Computed values

At the rigid-ion Morse (force field) level, ordered Sn₀.₅Si₀.₅O₂ (#65) (+0.8% axial strain in the [100] direction) shows a mean atomic volume of 10.1 Å³ per atom.
According to r²SCAN, CSi₉ (#8) (-2.4% axial strain in the [001] direction) has a mean atomic volume of 17.5 Å³ per atom.
At the GGA-PBE level, AlB₃N₄ (#115) (+1.5% (110) biaxial strain) shows a mean atomic volume of 7.2 Å³ per atom.
At the GGA-PBE level, CuBiTeSe (#26) shows a mean atomic volume of 29.3 Å³ per atom.
At the GGA-PBE level, NiCu₂O₄ (#88) shows a mean atomic volume of 10.0 Å³ per atom.
According to SevenNet-l3i5 (machine-learned potential), tetragonal SiS2 (I-42d) (-3% uniaxial strain along [100]) has a mean atomic volume of 22.9 Å³ per atom. In experiments on unstrained SiS2 (I-42d), the volume is 21.34 Å³/atom (diffraction).
At the DFT-LDA level, LaBiAl₂O₆ (#155) shows a mean atomic volume of 10.5 Å³ per atom.
At the GGA-PBE level, Tb₃Mn₃Sn₈ (#71) shows a mean atomic volume of 24.0 Å³ per atom.